First-principles data

CdN2Si [#166] was studied in DFT (PBEsol), where its V/N equals 15.1 A^3/atom.
Within DFT (PBEsol), intermetallic Ni7Ir [#123] is found to have a V/N of 11.0 A^3/atom.
Within DFT (PBEsol), ReNi7 [P-6m2] is found to have a V/N of 10.9 A^3/atom.
CGe3Pb2Si2 [#35] was studied in DFT (r2SCAN), where its V/N equals 22.9 A^3/atom.
yttrium gallium aluminum phosphide (Y3GaAl3P7) [#160] was studied in DFT (PBEsol), where its V/N equals 24.1 A^3/atom.
intermetallic ScTa2In3 [#65] was studied in DFT (r2SCAN), where its V/N equals 20.2 A^3/atom.
copper zinc oxide (Cu6ZnO8) [#225] (-1.5% uniaxial strain parallel to [111]) was studied in SevenNet-l3i5 (machine-learned potential), where its V/N equals 12.6 A^3/atom.
Within DFT (PBEsol), cubic K2SnCl6 [Fm-3m] is found to have a V/N of 27.4 A^3/atom. In the lab, it shows a volume of 27.45 Å³/atom (diffraction).